DFT-PBEsol gives triiron silicide in Fm-3m a density of states within about 0.2 eV of the Fermi level of 0.918 states/eV per atom, a mean Fermi velocity of 2.045 10⁵ m/s, a spin polarisation near the Fermi level of 14.85 %, a shear modulus (Hill average) of 111.7 GPa, a Young's modulus (Hill average) of 288.1 GPa and an elastic constant C11 of 312.3 GPa. Experimentally, it has a shear modulus of 88 GPa (experimental value quoted from Rausch and Kayser), a Young's modulus of 228 GPa (experimental value quoted from Rausch and Kayser) and a C11 of 234.09 GPa (DO3).
DFT-r2SCAN gives Zr3Rh2Ga4 in P-6 a density of states within about 0.2 eV of the Fermi level of 0.368 states/eV per atom.
r2SCAN+rVV10 predicts that Nb4W2CoNi in R-3m (-1% biaxial strain in the (0001) plane) has a density of states within about 0.2 eV of the Fermi level of 0.852 states/eV per atom, a spin polarisation near the Fermi level of 1.69 % and a largest spin moment on one atom of 1.609 μB.
DFT-r2SCAN gives Ir3PtAl4 in P2/m a density of states within about 0.2 eV of the Fermi level of 0.324 states/eV per atom.
r2SCAN-L gives B2 titanium monoaluminide a density of states within about 0.2 eV of the Fermi level of 1.047 states/eV per atom and a mean Fermi velocity of 2.895 10⁵ m/s.
DFT-HSE06 gives vanadium aluminium carbide MAX phase a density of states within about 0.2 eV of the Fermi level of 0.398 states/eV per atom.
DFT-HSE06 gives Hf3Ru4Zn in R-3m (+3% biaxial strain in the (0001) plane) a density of states within about 0.2 eV of the Fermi level of 0.314 states/eV per atom, an energy relative to the unstrained cell of 30.99 meV/atom and a mean in-plane stress, positive in tension of 10.19 GPa.
WC gives Ru2PtAl3 in P4/mmm a density of states within about 0.2 eV of the Fermi level of 0.483 states/eV per atom.